tetragonal Ti₅CoSb₂ (space group I4/mcm); DFT (r2SCAN); V/N 17 Å³ per atom
Cu3As (space group I4/mmm); DFT (r2SCAN); V/N 13 Å³ per atom [experiment: Cu3As (P-3c1): volume 13.48 Å³/atom (diffraction)]
monoclinic W₁₆Mo₁₅Ru (space group Cm); DFT (r2SCAN); V/N 16 Å³ per atom
trigonal V₁₃S₂₄ (space group P3̄1m); DFT (r2SCAN); V/N 18 Å³ per atom
GaAlO3 (space group P2/c); hybrid DFT (HSE06); V/N 9 Å³ per atom
Li5CuS3 (space group C2/c); hybrid DFT (HSE06); V/N 15 Å³ per atom
monoclinic ZnV₂TeO₈ (space group P2₁/c); r²SCAN+U; V/N 14 Å³ per atom
triclinic Y₆HfTcSi₈O₂₈ (space group P1); DFT (r2SCAN); V/N 13 Å³ per atom
monoclinic LiAlSn₂S₄ (space group P2₁); HSE06+D3; V/N 22 Å³ per atom
rhombohedral Y₂Co₃Ni (space group R3̄m); DFT (r2SCAN); V/N 16 Å³ per atom
rhombohedral Sc₆Hf₄C₈Bi (space group R3̄m); DFT (r2SCAN); V/N 15 Å³ per atom
monoclinic BaB₅C₂N₂H₃ (space group Cm); DFT (r2SCAN); V/N 10 Å³ per atom
monoclinic B₂TeO₆ (space group P2₁/c); r²SCAN+D4; V/N 11 Å³ per atom
monoclinic Y₇H₂O₇F₅ (space group C2/m); DFT (r2SCAN); V/N 13 Å³ per atom
triclinic Ba₃LaBC₂₅F₅ (space group P1); DFT (r2SCAN); V/N 12 Å³ per atom
Hf2RuGe2 (space group Cmmm); DFT (r2SCAN); V/N 17 Å³ per atom
monoclinic CaLaAlSiN₄ (space group P2₁); hybrid DFT (HSE06); V/N 13 Å³ per atom
Cs3La6Sb3TeS5 (space group P31m); r²SCAN+rVV10; V/N 34 Å³ per atom
Sr4Bi2ScInO12 (space group P-1); r²SCAN+rVV10; V/N 14 Å³ per atom
tetragonal Y₅Rh₃ (space group P4/mmm); DFT (r2SCAN); V/N 24 Å³ per atom
tetragonal Ni₂Cu₂Zn₃Ge (space group P4/mmm); r²SCAN+rVV10; V/N 12 Å³ per atom
Cs4Ta2Ni3Zn2As7 (space group P1); r²SCAN+rVV10; V/N 25 Å³ per atom
orthorhombic Ra₂PO₂N₂H (space group Pnma); r²SCAN+D4; V/N 15 Å³ per atom
CoFeN (space group P4mm); DFT (r2SCAN); V/N 10 Å³ per atom